First-principles data

Formula & Symmetry & System & Functional & Remark & ω_max(Γ) [1/cm] & expt. \\
\hline
Heusler CeAg2In & - & - & PBEsol & without LO-TO splitting & 138 & - \\
hafnium niobium nitride (HfNb2N) & P4/nmm & under biaxial strain of +1% in the (001) plane & PBEsol & without LO-TO splitting & 569 & - \\
Ca2Zn4B4ON & Cmmm & constrained to the Ca2Co4B4ON lattice & PET-OMat-S (machine-learned potential) & without LO-TO splitting & 1661 & - \\
TiCoSb (titanium cobalt antimonide) & P4/nmm & - & LDA & without LO-TO splitting & 277 & TiCoSb (half-Heusler, F-43m): highest zone-centre phonon 264 cm⁻¹ (300 K, Raman spectroscopy) \\
In3GaSbAs3 & Amm2 & - & SOGGA11 & without LO-TO splitting & 257 & - \\
Mg2Hg3Se3Te2 & R3m & -1.5% biaxial strain in the (0001) plane & PET-OMAD-S+D3(BJ) (machine-learned potential) & without LO-TO splitting & 319 & - \\
tantalum zirconium titanium nitride (TaZrTi2N4) & Pmm2 & - & SevenNet-l3i5 (machine-learned potential) & without LO-TO splitting & 710 & - \\
TeO2 (tellurium dioxide) & Fdd2 & under biaxial strain of +3% in the (001) plane, other dimensions fixed & PBEsol & without LO-TO splitting & 709 & unstrained TeO2 (P43212): highest zone-centre phonon 786 cm⁻¹ (single crystal, 85 K, Raman scattering) \\
magnesium zinc cadmium sulfide (Mg4ZnCdS6) & C2/m & at p = 5 GPa & PBEsol & without LO-TO splitting & 394 & - \\
PtCu3 & P63/mmc & - & PET-OMAD-S (machine-learned potential) & without LO-TO splitting & 253 & - \\
Ba-Mg-Al-Sn compound BaMgAlSn2 & I-4m2 & - & r2SCAN & without LO-TO splitting & 245 & - \\
Cd3Be3Se5Te & P3m1 & - & PET-MAD-S 1.6 (machine-learned potential) & without LO-TO splitting & 545 & - \\
cesium lanthanum oxide (CsLaO2) & P6_3/mmc & - & r2SCAN & without LO-TO splitting & 431 & - \\
ScSnSbTe4 & R3m & uniaxially strained by -1% along [0001] & rVV10 & without LO-TO splitting & 211 & - \\
monoclinic zinc tungstate & - & uniaxially strained by +2% along [010] & MACE-MPA-0+D3(BJ) (machine-learned potential) & without LO-TO splitting & 852 & unstrained ZnWO4 (wolframite, P2/c): highest zone-centre phonon 906.9 cm⁻¹ (highest Raman-active mode (Ag); infrared modes not listed, Raman spectroscopy) \\
Sr-Cu-Zn compound Sr2CuZn & R3m & - & rVV10 & without LO-TO splitting & 164 & - \\